First-principles data

Within r2SCAN meta-GGA, Ti₃RuZn₂ (101) (P4/mmm, No. 123) (d_slab = 8.8 Å) is found to have a density of electronic states g(E) within roughly 0.2 eV on either side of the Fermi level of 0.770 states/eV per atom.

Within PBEsol+DMFT, Br_O in cubic perovskite BaMoO₃ (1/24 substitution) is found to have a maximum long-time d-shell magnetic moment in the paramagnetic phase of 1.039 Bohr magnetons and a largest instantaneous d-electron local moment of 1.967 Bohr magnetons.

Within r2SCAN meta-GGA, Sc₂Ti₂Sn₂N (I4/mmm, No. 139) is found to have a density of electronic states g(E) within roughly 0.2 eV on either side of the Fermi level of 0.732 states/eV per atom.

Within HSE12s, KHI₂ (I4/mcm, No. 140) is found to have a conduction-band effective mass of 0.31 mₑ.

PtAs (101̄0) (P6₃/mmc, No. 194) (d_slab = 13.4 Å) was studied in HSE06 hybrid DFT, where its density of electronic states g(E) within roughly 0.2 eV on either side of the Fermi level equals 0.400 states/eV per atom.

Al_Sn in NiCuSn₂ (P3̄m1, No. 164) (1/18 substitution) was studied in r2SCAN meta-GGA, where its density of electronic states g(E) within roughly 0.4 eV on either side of the Fermi level equals 0.385 states/eV per atom.

Within r2SCAN meta-GGA, Y₃PdZn₃Si₂ (101̄0) (P6̄2m, No. 189) (d_slab = 11.7 Å) is found to have a nearest-neighbor distance averaged over all atoms of 2.685 Å, a vertical distance between the film's topmost and bottommost nuclei of 10.71 Å and a shortest nearest-neighbor distance of 2.587 Å.

Cs2CaZn2Se3S (Cm) was studied in DFT (PBEsol), where its Hill-averaged shear modulus G_H equals 17.63 GPa, its isotropic Young's modulus in the Voigt–Reuss–Hill (VRH) scheme equals 43.69 GPa, its highest phonon frequency at q = 0 for the cell used in the calculation equals 251.7 1/cm, its Cs₂CaZn₂S₄–Cs₂CaZn₂Se₄ mixing energy (C2/m endmembers as reference) equals 8.068 meV atom⁻¹, its Poisson's ratio (Voigt–Reuss–Hill average) equals 0.239 and its longitudinal wave velocity of the polycrystalline aggregate equals 3.317 km s⁻¹.

Within DD-RSH-CAM, Cu2ZnSiSe4 (Pmn21) is found to have a calculated widest band gap in the vicinity of the Fermi level of 2.134 eV and a calculated gap between the highest occupied and lowest unoccupied levels of 2.134 eV. In experiments on it, the band gap is 2.35 eV (roughly, a direct gap, at room temperature, by electrolyte electroreflectance, on a single crystal).

A two-dimensional crystal of ZrTi₂SnSe₈ (C2/m, No. 12) (1 ML) was studied in HSE06+D3(BJ) (remark: doubtful: it includes the strain energy of another functional's geometry), where its E_f equals -0.91 eV atom⁻¹.

Within DFT (PBEsol), Rb2SrCr2O8 (R-3m) is found to have an atomic volume of 15.7 Å^3/atom.

Within rev-vdW-DF2, Sr₃In₂As₄ (010) (C2/m, No. 12) (d_slab = 8.7 Å) is found to have an EA of 3.45 eV.

Hf₂NbMoC₄ (R3m, No. 160) was studied in MACE-MPA-0 (machine-learned potential), where its E_f equals -0.63 eV atom⁻¹.

A (110) thin film of Sr₄ZnIn (around 8 angstroms thick, outermost indium swapped out for cadmium) was studied in rMS-RPBEl, where its density of electronic states g(E) within roughly 0.2 eV on either side of the Fermi level equals 0.909 states/eV per atom.

A (010) thin film of PdNiSn (ca. 9 Å thick, in the ordered crystal's own setting, outermost Pd sites occupied by Ag) was studied in r2SCAN meta-GGA, where its E_vac − E_F equals 4.40 eV.

Within r2SCAN+D3(BJ)-ATM, Ba₅Se₄Te (100) (Immm, No. 71) (d_slab = 7.0 Å) (remark: doubtful: it includes the strain energy of another functional's geometry) is found to have a surface energy per unit area of 0.78 J/m2.